Computed values

Within r²SCAN+D4, B1 thulium antimonide is found to have a near-Fermi-level density of states (DOS, window half-width ≈ 0.2 eV) of 2.562 states/eV per atom, an average Fermi velocity of 1.297 10⁵ m/s, a spin polarization near the Fermi level of -86.86 % and a largest local magnetic moment (spin contribution) of 1.557 μ_B.
cobalt hafnium niobium silicide (Co<sub>4</sub>HfNbSi<sub>4</sub>) in Cmmm was studied in PBEsol, where its near-Fermi-level density of states (DOS, window half-width ≈ 0.2 eV) equals 0.503 states/eV per atom.
Within LDA, barium tantalum tin oxide (Ba<sub>2</sub>TaSnO<sub>6</sub>) in P4/mmm is found to have a near-Fermi-level density of states (DOS, window half-width ≈ 0.2 eV) of 0.067 states/eV per atom.
TbAg2Ga in Fm-3m, cubic (uniaxially strained by -0.8% along [001]) was studied in PBEsol, where its near-Fermi-level density of states (DOS, window half-width ≈ 0.2 eV) equals 1.983 states/eV per atom, its average Fermi velocity equals 1.321 10⁵ m/s, its spin polarization near the Fermi level equals -82.48 %, its largest local magnetic moment (spin contribution) equals 5.759 μ_B, its E<sub>strain</sub> equals 0.111 meV per atom and its uniaxial stress σ (positive in tension) equals -0.206 GPa.
corundum-type titanium sesquioxide (uniaxial [11-20] strain of +1%) was studied in LDA (remark: doubtful), where its near-Fermi-level density of states (DOS, window half-width ≈ 0.2 eV) equals 0.420 states/eV per atom.
vanadium molybdenum chloride (VMoCl<sub>6</sub>) in P-31m (lattice parameters set to VMoBr<sub>6</sub> values) was studied in vdW-DF-cx, where its near-Fermi-level density of states (DOS, window half-width ≈ 0.2 eV) equals 0.671 states/eV per atom, its spin polarization near the Fermi level equals 77.31 % and its largest local magnetic moment (spin contribution) equals 1.820 μ_B.
Ge<sub>2</sub>SiC in P3m1 (at 12 gigapascals) was studied in r2SCAN (remark: doubtful), where its near-Fermi-level density of states (DOS, window half-width ≈ 0.2 eV) equals 0.248 states/eV per atom.
magnesium palladium fluoride (MgPdF<sub>4</sub>) in Cmmm (+2% (010) biaxial strain, out-of-plane dimension fixed) was studied in PW91, where its near-Fermi-level density of states (DOS, window half-width ≈ 0.2 eV) equals 0.842 states/eV per atom, its E<sub>strain</sub> equals 7.754 meV per atom and its average in-plane stress (σ<sub>xx</sub> + σ<sub>yy</sub>)/2 (tensile > 0) equals 4.287 GPa.
Within PBE, the Au-Cu-Ag compound Au<sub>3</sub>Cu<sub>2</sub>Ag<sub>3</sub> in P-4m2 (-1.5% isotropic strain within the (001) plane) (remark: doubtful: the k-mesh, or the interpolation on it, may be too coarse) is found to have a near-Fermi-level density of states (DOS, window half-width ≈ 0.2 eV) of 0.335 states/eV per atom.
GaS in P63/mmc (started as NiAs type) was studied in LDA, where its near-Fermi-level density of states (DOS, window half-width ≈ 0.2 eV) equals 0.273 states/eV per atom, its average Fermi velocity equals 8.541 10⁵ m/s and its E − E(P63/mmc) equals 201.1 meV per atom.
Within PBE+D3(BJ), HgGeO3 in R32, rhombohedral (biaxially strained by -2% in the (0001) plane) (remark: doubtful) is found to have a near-Fermi-level density of states (DOS, window half-width ≈ 0.2 eV) of 0.033 states/eV per atom.
the Ru-Pt compound Ru<sub>3</sub>Pt in Imm2 was studied in PBEsol, where its near-Fermi-level density of states (DOS, window half-width ≈ 0.2 eV) equals 1.060 states/eV per atom and its average Fermi velocity equals 3.959 10⁵ m/s.
L21 InAg<sub>2</sub>La (+3% isotropic strain within the (110) plane) was studied in SCAN, where its near-Fermi-level density of states (DOS, window half-width ≈ 0.2 eV) equals 0.381 states/eV per atom, its average Fermi velocity equals 6.258 10⁵ m/s, its E<sub>strain</sub> equals 10.01 meV per atom and its average in-plane stress (σ<sub>xx</sub> + σ<sub>yy</sub>)/2 (tensile > 0) equals 2.454 GPa.
Within PBE, hafnium palladium germanide (HfPdGe) in P4/nmm is found to have a near-Fermi-level density of states (DOS, window half-width ≈ 0.2 eV) of 0.738 states/eV per atom.
Within PBEsol, zirconium vanadium germanide (ZrVGe<sub>4</sub>) in F222 (remark: doubtful: the k-mesh, or the interpolation on it, may be too coarse) is found to have a near-Fermi-level density of states (DOS, window half-width ≈ 0.2 eV) of 0.402 states/eV per atom.
Within PW91, Pt<sub>3</sub>ZrSi<sub>3</sub>Ge in Pm is found to have a near-Fermi-level density of states (DOS, window half-width ≈ 0.2 eV) of 0.443 states/eV per atom.
Within vdW-DF-cx, A15 IrNb<sub>3</sub> is found to have a near-Fermi-level density of states (DOS, window half-width ≈ 0.2 eV) of 0.672 states/eV per atom.
Within PW91, Ni (nickel) is found to have a near-Fermi-level density of states (DOS, window half-width ≈ 0.2 eV) of 1.599 states/eV per atom, an average Fermi velocity of 2.922 10⁵ m/s, a spin polarization near the Fermi level of -78.85 % and a largest local magnetic moment (spin contribution) of 0.650 μ_B. When it is measured, the ordered moment is 0.62 μB (for Ni, neutron scattering).
ordered InTe<sub>0.5</sub>Se<sub>0.25</sub>S<sub>0.25</sub> in I-4m2 was studied in PBEsol, where its near-Fermi-level density of states (DOS, window half-width ≈ 0.2 eV) equals 0.421 states/eV per atom.
ordered CrHf<sub>0.5</sub>Zr<sub>0.5</sub>N<sub>2</sub> in Cmmm (-4.5% isotropic strain within the (001) plane) was studied in WC, where its near-Fermi-level density of states (DOS, window half-width ≈ 0.2 eV) equals 0.338 states/eV per atom, its spin polarization near the Fermi level equals 5.54 % and its largest local magnetic moment (spin contribution) equals 2.439 μ_B.
sodium thallium selenide (NaTlSe<sub>2</sub>) in I-4m2 was studied in PBEsol, where its near-Fermi-level density of states (DOS, window half-width ≈ 0.2 eV) equals 0.342 states/eV per atom.
Within AM05, SnHfSO in P3m1 is found to have a near-Fermi-level density of states (DOS, window half-width ≈ 0.2 eV) of 0.692 states/eV per atom and an average Fermi velocity of 3.473 10⁵ m/s.
Within PBEsol, the Ni-Bi compound NiBi<sub>2</sub> in C2/m (-2.4% isotropic strain within the (001) plane) is found to have a near-Fermi-level density of states (DOS, window half-width ≈ 0.2 eV) of 0.486 states/eV per atom.
Within r2SCAN, hcp Ca in P63/mmc is found to have a near-Fermi-level density of states (DOS, window half-width ≈ 0.2 eV) of 1.103 states/eV per atom, an average Fermi velocity of 4.205 10⁵ m/s and an E − E(I4/mmm) of -12.59 meV per atom.
Within revPBE, the Ru-Pd-Pt-Ni compound RuPdPtNi in Pmmm is found to have a near-Fermi-level density of states (DOS, window half-width ≈ 0.2 eV) of 1.509 states/eV per atom and an average Fermi velocity of 2.973 10⁵ m/s.
Within PBEsol, the Pd-Pt-Ni compound PdPtNi<sub>6</sub> in P4/mmm is found to have a near-Fermi-level density of states (DOS, window half-width ≈ 0.2 eV) of 1.554 states/eV per atom, a spin polarization near the Fermi level of -72.22 % and a largest local magnetic moment (spin contribution) of 0.790 μ_B.
Within rSCAN, HfSi in Cmmm is found to have a near-Fermi-level density of states (DOS, window half-width ≈ 0.2 eV) of 0.432 states/eV per atom.
molybdenum tantalum niobium carbide (MoTaNbC<sub>3</sub>) in I4mm was studied in LDA, where its near-Fermi-level density of states (DOS, window half-width ≈ 0.2 eV) equals 0.379 states/eV per atom.
cobalt nickel boride (CoNiB) in Ima2 was studied in r2SCAN, where its near-Fermi-level density of states (DOS, window half-width ≈ 0.2 eV) equals 0.737 states/eV per atom, its spin polarization near the Fermi level equals -49.31 % and its largest local magnetic moment (spin contribution) equals 1.259 μ_B.
Within PBEsol, AuAgSn3 in C2 (+3% uniaxial strain along [100]) is found to have a near-Fermi-level density of states (DOS, window half-width ≈ 0.2 eV) of 0.375 states/eV per atom and a uniaxial stress σ (positive in tension) of 0.867 GPa.
Within PBE+rVV10L, strontium titanium tantalum oxide (Sr<sub>2</sub>TiTaO<sub>6</sub>) in P4/mmm (uniaxially strained by +3% along [100], zero transverse strain) is found to have a near-Fermi-level density of states (DOS, window half-width ≈ 0.2 eV) of 0.235 states/eV per atom.
Within PBE, hafnium molybdenum nitride (HfMoN<sub>2</sub>) in P-6m2 (+1.6% isotropic strain within the (10-10) plane) is found to have a near-Fermi-level density of states (DOS, window half-width ≈ 0.2 eV) of 0.266 states/eV per atom and an average Fermi velocity of 2.504 10⁵ m/s.